With GGA-PBEsol, we obtain for ZnCdTe₂ (R3m) an E − E(P4̄m2) of 6.88 meV/atom.
With GGA-PBEsol, we obtain for PtIrSi (F-43m) an E_form of -0.69 eV/atom.
Calculations on zinc-blende gallium bismide with MACE-MPA-0 (machine-learned potential) (remark: without LO-TO splitting) yield a highest-frequency Γ mode without LO–TO splitting of 171 cm^-1.
Calculations on Ta₂LiKSe₆ (R3) with revPBE yield a computed energy band gap of 0.30 eV.
Calculations on 8H-SiC (P63mc) (started as P63mc) with r²SCAN yield a V/N of 10.3 A^3/atom. In the lab, it shows a volume of 10.34 Å³/atom (8-layer polytype, diffraction).
With GGA-PBEsol, we obtain for CoPdTe₂Se₂ (P2/m) a ρ_calc of 7.776 g/cm³, a mean nearest-neighbor separation of 2.440 Å, a unit cell dimension a of 5.165 Å, a b-axis lattice constant of 3.571 Å, a lattice constant c of 6.696 Å and an interaxial angle β in the conventional cell of 90.03 degrees.
Calculations on Ca2FeSbO6 (P21/m) with HSE03 (remark: not the ground state) yield a largest on-site spin moment of 4.231 μ_B.
Calculations on rutile GeO2 (P42/mnm) with GGA-PBE yield a computed energy band gap of 1.24 eV. In the lab, GeO2 (P42/mnm) shows a band gap of 4.68 eV (rutile, 10 K, optical absorption).
With PBE+D3(BJ), we obtain for VLaN₂Br₂ (Pmm2) a ρ_calc of 4.992 g/cm³, a mean nearest-neighbor separation of 2.294 Å, a unit cell dimension a of 3.574 Å, a b-axis lattice constant of 3.903 Å, a lattice constant c of 9.007 Å and an average distance from the V site to its 4 nearest neighbors of 1.977 Å.
Calculations on CuSbBr₄ (P2/m) (at 4 GPa) with GGA-PBE yield a computed direct gap E_g,dir of 1.067 eV.
With GGA-PBE, we obtain for CaTaBiO6 (F-43m) a V/N of 15.1 A^3/atom.
With PBEsol+D3(BJ), we obtain for indium(II) telluride (P6₃/mmc) (ε_biax = -1.2% in the (0001) plane) (remark: without LO-TO splitting) a highest-frequency Γ mode without LO–TO splitting of 221 cm^-1.
Calculations on MoWSe₂Te₂ (P6̄m2) with PBE+rVV10L yield a computed energy band gap of 0.68 eV.
With EAM (force field), we obtain for Al₂CuCo₂ (R3m) a frequency of the lowest Γ-point optical mode (negative values denote imaginary frequencies) of 73.32 cm^-1.
With r²SCAN, we obtain for Mn₂LaBaO₆ (P4/mmm) a largest on-site spin moment of 3.400 μ_B.
With GGA-PBE, we obtain for vaterite calcium carbonate (Ama2 model) (remark: doubtful) an electron band mass of 2.04 mₑ.
Calculations on yttrium orthoscandate (P2/m) (ε_biax = -1% in the (001) plane) with DFT-LDA yield an electron band mass of 1.05 mₑ.
Calculations on W₄Se₇Te (Pm) (ε_biax = +0.8% in the (001) plane) with HSE06@PBE yield a computed energy band gap of 1.29 eV.
Calculations on Sn₃As₄ (P6₃/m) with DFT-LDA yield an E_form of 0.21 eV/atom.
With PBE+U, we obtain for Mn₃MgGe₂O₈ (C2/m) a largest on-site spin moment of 4.610 μ_B.
Calculations on Ni₃Co₂Ru₃ (P4̄m2) (using the Fe₃Co₂Ni₃ cell parameters) with GGA-PBEsol yield a magnetization M of 0.32 μB per atom.
With GGA-PBE, we obtain for cubic boron nitride (+2.4% [110] uniaxial strain, lateral dimensions fixed) (remark: without LO-TO splitting) a highest-frequency Γ mode without LO–TO splitting of 1028 cm^-1. When unstrained BN (zinc blende (cubic), F-43m) is measured, the highest zone-centre phonon is 1056 cm⁻¹ (Raman scattering).
With GGA-PBE, we obtain for Cd₂Mg (C2/m) an electronic density of states near the Fermi level (within about 0.2 eV) of 0.281 states/eV per atom.
Calculations on SiSn (P6₃mc) with GGA-PBEsol yield an E − E(P3̄m1) of -75.84 meV/atom.